First-principles data

[hybrid DFT (HSE06)] WO3 (P4/nmm), -3.6% biaxial strain in the (100) plane (remark: doubtful: the cell's symmetry or starting geometry may have kept it from a lower structure): atomic volume = 13.5 Å³ per atom [measured: unstrained WO3 (P4/nmm): volume = 13.83 Å³/atom (diffraction)]
[DFT (r2SCAN)] Y2Sc2O (P4/mmm): atomic volume = 21.9 Å³ per atom